Benchmark for C3H8Cl4N2O2W (P21/c)

Volume: measured: 13.45 Å³/atom (100 K, diffraction) | calculated: r2SCAN+rVV10 12.85 Å³/atom